Computed values

Calculations on α-indium(I) chloride (space group P2<sub>1</sub>3, #198) (r2SCAN+rVV10 optimized structure) with HISS yield a calculated least direct gap of 2.79 eV. With HSE06, we obtain for CsO<sub>6</sub>ScSe<sub>2</sub> (space group Pnma, #62) a calculated least direct gap of 5.91 eV. Measurements on it find an optical gap of 5.2 eV (298 K, UV-vis diffuse reflectance). Calculations on alpha-Al2O3 (space group R-3c) with HSEsol yield a calculated least direct gap of 8.29 eV. In experiments on Al2O3 (R-3c), the band gap is 8.8 eV (α, 300 K). With r2SCANh, we obtain for zinc-blende gallium arsenide (structure relaxed at the r²SCAN level) a calculated least direct gap of 1.44 eV. In the lab, it shows a band gap of 1.43 eV (sphalerite, at Γ). Calculations on Cs2HgSe2 (space group Pbam) with vdW-DF3-opt2 yield a calculated least direct gap of 1.79 eV. Experiment gives Cs2HgSe2 (Pbam) a band gap of 2.9 eV (powder, diffuse reflectance). Calculations on calcium carbide (space group I4/mmm, #139) with revPBE yield a calculated least direct gap of 2.53 eV. With HSE06, we obtain for rhombohedral boron carbide (space group R-3m, #166) (structure relaxed at the r²SCAN level) a calculated least direct gap of 2.55 eV. When B4C (R-3m) is measured, the band gap is 2.0 eV (icosahedral). With r2SCAN+D3, we obtain for cesium silver bismuth chloride double perovskite (space group Fm-3m, #225) a calculated least direct gap of 3.18 eV. With revPBE, we obtain for silver(I) tungstate (space group Pnn2, #34) a calculated least direct gap of 1.85 eV. As measured, it has an optical gap of 3.22 eV (at an unstated temperature, on a commercial sample). With G0W0@r2SCAN, plus r2SCAN's shift by spin-orbit coupling, we obtain for CsCdAuS2 (space group Cmme) (on the r2SCAN+rVV10 structure) a calculated least direct gap of 3.67 eV. Calculations on gadolinia (space group Ia-3, #206) with r2SCAN yield a calculated least direct gap of 3.95 eV. In experiments on Gd2O3 (C2/m), the optical gap is 5.1 eV (roughly, at an unstated temperature, by electron energy-loss spectroscopy, on a thinned polycrystal). Calculations on rock-salt cesium fluoride (space group Fm-3m, #225) (structure relaxed at the r²SCAN level) with DD-RSH-CAM with spin-orbit coupling yield a calculated least direct gap of 10.98 eV. With G0W0@r2SCAN, we obtain for Tl4Ta2S11 (space group P-1) (on the r2SCAN+rVV10 structure) a calculated least direct gap of 2.49 eV. Calculations on chalcopyrite copper iron sulfide (structure relaxed at the r²SCAN level) with LAK yield a calculated least direct gap of 0.88 eV. Measurements on CuFeS2 (I-42d) find a smallest direct gap of 0.76 eV (film, spectroscopic ellipsometry). Calculations on CsErZnSe3 (space group Cmcm) with PBE+D3 (remark: 4f levels left out) yield a calculated least direct gap of 2.17 eV. When it is measured, the optical gap is 2.56 eV (for the face normal to the 10.9 Å axis, at an unstated temperature, by optical absorption, on a single crystal). With r2SCAN+rVV10, we obtain for double perovskite tricalcium tungstate a calculated least direct gap of 3.85 eV. With PBE+D3, we obtain for europium(II) tungstate (space group I4<sub>1</sub>/a, #88) (remark: D3 may have made this false) a calculated least direct gap of 0.16 eV. Calculations on seligmannite (AsCuPbS<sub>3</sub>) (structure relaxed at the r²SCAN level) with PBE0 yield a calculated least direct gap of 2.38 eV. In experiments on it, the band gap is 1.33 eV (295 K). With r2SCANh, we obtain for CaGa2O4 (space group Pna21) a calculated least direct gap of 4.69 eV. Calculations on half-Heusler hafnium nickel tin (space group F-43m, #216) with HSEsol yield a calculated least direct gap of 1.47 eV. Calculations on BaCu2GeS4 (space group P3121) with HSE06+D3 yield a calculated least direct gap of 2.68 eV. In experiments on BaCu2GeS4 (P3121), the band gap is 2.47 eV (powder). Calculations on copper(I) thiocyanate (space group Pbca, #61) with r2SCAN yield a calculated least direct gap of 2.69 eV. In the lab, CuSCN (rhombohedral beta-CuSCN, R3m) shows a smallest direct gap of 3.84 eV (film, UV-vis absorption). With mTASK, we obtain for zero-dimensional perovskite Cs4PbBr6 (space group R-3c) (on the r2SCAN+rVV10 structure) a calculated least direct gap of 5.73 eV. When it is measured, the optical gap is 3.94 eV (single crystal, 295 K, optical absorption). Calculations on langbeinite-type thallium cadmium sulfate with B3LYP yield a calculated least direct gap of 6.15 eV.